r2SCAN with independent particles and HSE06's gap, at long wavelengths predicts that NbOBrCl (space group C2/c) (gap: HSE06, wavelength: 496, thickness: 500) has a long-wave refractive index by independent particles of 2.24 and a long-wave birefringence by independent particles of 0.410. r2SCAN gives CoLaGe2Si (space group I4mm, #107) a resistivity at 300 K of a square wire 8 nm wide in r2SCAN of 35.5 μΩ cm. r2SCAN predicts that Mg6Ca7Si14 (space group P6/mmm, #191) has a density of 2.25 g/cm³, an energy above competing phases of 51 meV/atom, a cohesive energy of 3.69 eV/atom and a states at Fermi level of 0.14 per eV per atom. r2SCAN predicts that o'-phosphorus pentoxide (space group Pnma, #62) (remark: without LO-TO splitting) has a highest zone-center phonon frequency of 1402 cm-1. a calculation of effective masses (r2SCAN on HSE06's structure, without spin-orbit coupling) predicts that GaLi2BO4 (space group I-4, #82) has a hole mass in the lightest direction of 2.74 mₑ, a hole mass in the heaviest direction of 3.79 mₑ, a holes' distance to the next band at their edge of 0.36 eV, an electrons' least distance to the next band, among the states near their edge of 1.88 eV and a holes' least distance to the next band, among the states near their edge of 0.23 eV. PBEsol, harmonic predicts that CsNdHgSe3 (space group Cmcm) has a mean force constant of Cs by PBEsol of 21 N/m. r2SCAN predicts that VSnS2 (space group P63/mmc, #194) has a volume of 19.5 Å³/atom. r2SCAN gives perovskite cesium cadmium fluoride a static dielectric constant of 8.1. r2SCAN+rVV10 predicts that Ni3Cs2S4 (space group Fmmm, #69) has a volume of 23.6 Å³/atom. r2SCAN gives Ba2CaB2O6 (space group C2/m, #12) a volume of 13.8 Å³/atom. When Ba2CaB2O6 (C2/m) is measured, the volume is 13.76 Å³/atom (diffraction). r2SCAN predicts that Re2SrP2 (space group I4/mmm, #139) has a calculated band gap of 0.00 eV. r2SCAN, from the Fermi surface gives MnNbGe (space group P-62m, #189) a mean plasma frequency of 2.30 eV. r2SCAN predicts that ZnLi2F4 (space group C2/m, #12) has a lattice thermal conductivity in its best direction at 300 K by the Boltzmann equation in r2SCAN of 4.09 W/(m K), a free path beyond which half of the heat is carried at 300 K by the Boltzmann equation in r2SCAN of 8.0 nm, a mean lattice thermal conductivity with one isotope of each element at 300 K by the Boltzmann equation in r2SCAN of 3.37 W/(m K) and a share of the heat-carrying phonons' scattering that is by four-phonon collisions at 300 K by the Boltzmann equation in r2SCAN of 31 %. PBEsol with the coupling to phonons predicts that Nb2ThSi2C (space group P4/mmm, #123) has a Sommerfeld coefficient γ of 10.70 mJ/(mol K²). HSE06 predicts that SnCa3H2 (space group Cmcm, #63) has a calculated least direct gap of 0.55 eV. r2SCAN, for the best-conducting or the mean polarisation predicts that Au8Y (space group I4/mmm, #139) has an energy of the lowest plasmon for the best-conducting or the mean polarisation of 10.83 eV. a learned potential, harmonic, on a structure that the potential relaxed and DFT didn't gives silver perrhenate (space group P21/c, #14) a lowest optical phonon at Γ (negative if imaginary) by a learned potential of -19 cm⁻¹, a highest phonon at Γ without the LO shift by a learned potential of 988 cm⁻¹, a lowest phonon among the waves that double the cell (negative if imaginary) by a learned potential of -17 cm⁻¹, a most imaginary phonon (negative, or 0 if there is none) by a learned potential of -19 cm⁻¹ and a top of the phonon spectrum by a learned potential of 993 cm⁻¹. In the lab, AgReO4 (I41/a) shows a highest zone-centre phonon of 943 cm⁻¹ (powder, Raman). linear response in PBEsol predicts that ZnPdBa2 (space group Amm2, #38) has an electron-phonon coupling λ of 0.37. r2SCAN+rVV10 with independent particles and HSE06's gap gives osmium oxide tetrafluoride (space group P212121, #19) an absorption coefficient at 589 nm of 0.00 per μm. r2SCAN gives GaFeRh2 (space group Fm-3m, #225) a density of 10.25 g/cm³, an energy above competing phases of -26 meV/atom, a cohesive energy of 5.14 eV/atom and a states at Fermi level of 0.98 per eV per atom. r2SCAN gives thallium(I) orthoborate (space group P63/m, #176) a density-of-states mass of the electrons of 0.39 mₑ, an electron mass in the lightest direction of 0.35 mₑ, an electron mass in the heaviest direction of 0.49 mₑ, an electrons' distance to the next band at their edge of 0.26 eV, a density-of-states mass of the holes of 2.64 mₑ and a hole mass in the lightest direction of 1.20 mₑ. LDA against the same mixture predicts that TiSiS (space group P4/nmm, #129) (compare: mixture) has an energy in LDA above the mixture of its competing phases of -6 meV per atom. r2SCAN+rVV10 predicts that ZnMgSe2 (space group P-4m2, #115) has a net magnetic moment of 0.00 μB/atom. HSE06 predicts that K2AgBi (space group Cmcm) has a calculated band gap of 1.37 eV. r2SCAN with spin-orbit coupling gives wurtzite indium phosphide a share of the conduction edge's spins on one axis in r2SCAN of 50 %, a spin splitting at the conduction edge in r2SCAN of 0.000 meV, a spin splitting at the valence edge in r2SCAN of 0.000 meV, a split-off energy of the valence edge in r2SCAN of 0.093 eV and a Rashba coefficient of the conduction edge in r2SCAN of 0.07 eV Å. r2SCAN gives RuCeGeSi (space group Cmcm, #63) a largest atomic moment of 0.88 μB, a magnetisation of 0.00 T, a size of the spin polarisation at Fermi level of 0.0 % and a lead of parallel spins over the best other order of -4 meV per magnetic atom. r2SCAN gives Al3Ca4NaO9 (space group R-3, #148) a formation energy of -3.05 eV/atom. In the lab, Na2Ca8Al6O18 (phase not stated) shows a formation enthalpy of -2577.4 kcal/mol (298 K). r2SCAN predicts that Rb2GeCl2F4 (space group I4/mmm) has a formation energy of -2.52 eV/atom. r2SCAN+rVV10 gives WOSF (space group C2, #5) a net magnetic moment of 0.00 μB/atom. r2SCAN gives NiGaAl (space group F-43m) a mean absorption of a small sphere in water from 700 to 1350 nm of 1.9 μm² per μm³ and a mean absorption of a small sphere in water from 400 to 700 nm of 23.1 μm² per μm³. HSE06+D3 gives KSb4F13 (space group I4/m, #87) a volume of 15.8 Å³/atom. Experiment gives it a volume of 16.42 Å³/atom (diffraction). r2SCAN gives Al2Pd5Y (space group I4/mmm, #139) a density of 8.92 g/cm³, an energy above competing phases of -36 meV/atom, a cohesive energy of 4.93 eV/atom and a states at Fermi level of 0.24 per eV per atom.